First-principles data

Crystal, Space group, Theory, Remark, Result, measured
AgLiF4, Cmc21, HSE06, -, calculated direct band gap 3.44 eV; calculated E_g^SOC 3.37 eV, -
Hf2N2Te, Immm, HSE06, -, calculated direct band gap 1.64 eV, -
Al4GeSb2Te, I-42m, HSE06, -, calculated direct band gap 1.58 eV; calculated E_g^SOC 1.39 eV, -
BeZnCuSi4BN8, Pmn21, HSE06, -, calculated direct band gap 4.56 eV; ρ 4.37 g/cc; decomposition energy (negative if stable) 139 meV per atom, -
Mn2Sr2O4Se, Pnma, HSE06, -, calculated direct band gap 3.16 eV, -
Nb3Al4O14, P-1, HSE06, -, calculated direct band gap 1.92 eV, -
zinc-blende gallium antimonide, -, HSE06, -, calculated direct band gap 0.86 eV, "band gap = 0.81 eV (zincblende, 4 K)"
Cr3Gd2O12, Fddd, HSE06, -, calculated direct band gap 3.40 eV, -
TiZr2GeO8, I-42m, HSE06, -, calculated direct band gap 3.97 eV; calculated E_g^SOC 3.96 eV, -
AlGa2Se2S2, Pnnm, HSE06, -, calculated direct band gap 2.51 eV, -
RuSiAsP, Pnma, r2SCAN, -, calculated direct band gap 0.78 eV, -
GdLiSi2N4, Pc, HSE06, -, calculated direct band gap 4.64 eV, -
Ti3Y2O7S2, Cmc21, HSE06, -, calculated direct band gap 2.01 eV; ρ 4.01 g/cc, -
AlSi12C12NH, P-3m1, HSE06, -, calculated direct band gap 2.37 eV, -
Pr4Sr3O9, C2/m, HSE06, 4f levels left out, calculated direct band gap 4.18 eV, -
Si2S3Cl2, C2/m, HSE06, -, calculated direct band gap 4.94 eV, -